When a nanosheet of Hf₂ZrTiSe₈ (C2/m) (3 monolayers) is calculated with HSE06+D3, the calculated Eg^dir is 0.772 eV.
We ran LDA on a nanosheet of Te₂As₂S (P-1) (1 layer thick) and found that its calculated Eg^dir is 0.482 eV.
We ran HISS+SOC on Ca₂AsI (R-3m) and found that its calculated Eg^dir is 2.897 eV.
When the (100) surface of Y2Te3 (Fddd) (8.6 Å film) is calculated with HSE, the calculated Eg^dir is 1.570 eV.
When InSbSe3 (P3m1) is calculated with N12-SX, the calculated Eg^dir is 1.058 eV. In the lab, InSbSe3 (Pnma) shows a band gap of 0.92 eV (optical measurement).
When As2OS2 (P1) is calculated with GW (G0W0 from PBEsol), the calculated Eg^dir is 2.142 eV.
We ran GGA-PBEsol on Sc₄C₂SbTe (11-20) (P-6m2) (film thickness 6.9 Å) and found that its calculated Eg^dir is 0.413 eV.
We ran HSE on the (11-20) surface of MgZn2SSe2 (P3m1) (6.0 Å film) and found that its calculated Eg^dir is 3.305 eV.
We ran HSE on the (001) surface of Sr2VN3 (C2/c) (6.1 Å film) and found that its calculated Eg^dir is 2.726 eV.
When Sc₂InN₃ (010) (Pmmn) (film thickness 4.5 Å) is calculated with WC, the calculated Eg^dir is 1.509 eV.
When MgSO₄ (110) (I4₁/amd) (film thickness 9.3 Å) is calculated with HSE, the calculated Eg^dir is 7.119 eV.
We ran HSE on NaBC (11-20) (P6₃/mmc) (film thickness 8.4 Å) and found that its calculated Eg^dir is 1.876 eV.
When LiSbF₆ (R-3) is calculated with HISS+SOC, the calculated Eg^dir is 9.035 eV.
When FrKCl₂ (11-20) (R-3m) (film thickness 4.7 Å) is calculated with PBEsol+SOC, the calculated Eg^dir is 4.474 eV.
We ran HISS+SOC on RuPS (P2₁/c) and found that its calculated Eg^dir is 2.171 eV.
When the (010) surface of Cs2CaClI3 (Immm) (12.1 Å film) is calculated with HISS, the calculated Eg^dir is 5.199 eV.
We ran HISS on MgCdZnSe₃ (P3m1) and found that its calculated Eg^dir is 2.450 eV and its directional harmonic mean hole mass ⟨1/mh*⟩⁻¹ is 0.409 mₑ.
We ran HSE12 on the (100) surface of Ruddlesden-Popper Ba2SnO4 (I4/mmm) (4.2 Å film) and found that its calculated Eg^dir is 4.024 eV.
We ran HSE on the (100) surface of KNa4I5 (Immm) (4.6 Å film) and found that its calculated Eg^dir is 4.463 eV.
When a (001) slab of Pb₂O₃ (thickness: approx. 9 Å) is calculated with HISS, the calculated Eg^dir is 1.943 eV.
We ran HSE12s+SOC on double perovskite Sr₂LuBiO₆ and found that its calculated Eg^dir is 4.421 eV.
When MgZnS₂ (010) (Pmc2₁) (film thickness 13.5 Å) is calculated with r²SCAN, the calculated Eg^dir is 3.271 eV.
We ran HSE on the (100) surface of Cu2GeS2Te (Imm2) (3.9 Å film) and found that its calculated Eg^dir is 1.405 eV.
When InGaTe₂ (P3m1) is calculated with r2SCAN+D3(BJ), the calculated Eg^dir is 0.673 eV.
We ran MS-B86bl on Ga₄N₂PAs (010) (Cm) (film thickness 8.8 Å) and found that its calculated Eg^dir is 0.518 eV.
When Ag₂SnS₂Se (Cmc2₁) is calculated with HISS+SOC, the calculated Eg^dir is 1.572 eV.
When In₃GaPSb₃ (010) (Cm) (film thickness 6.6 Å) is calculated with HSE, the calculated Eg^dir is 1.093 eV.
When Ca₂CdAs₂ (Cmc2₁) is calculated with HSEsol, the calculated Eg^dir is 1.511 eV. Measurements on it find a band gap of 1.0 eV (UV/vis absorption).
We ran r²SCAN on TlCNS (Pbcm) and found that its calculated Eg^dir is 2.699 eV.
We ran PBE0@PBE on Cs₂PtF₆ (110) (Fm-3m) (film thickness 9.5 Å) and found that its calculated Eg^dir is 5.393 eV.
We ran HSE on Cs₂ThI₆ (111) (Fm-3m) (film thickness 20.6 Å) and found that its calculated Eg^dir is 4.108 eV.
When the (110) surface of RaO (Fm-3m) (22.1 Å film) is calculated with N12-SX (remark: doubtful: the result may have an error that comes from the set-up or the analysis), the calculated Eg^dir is 1.956 eV.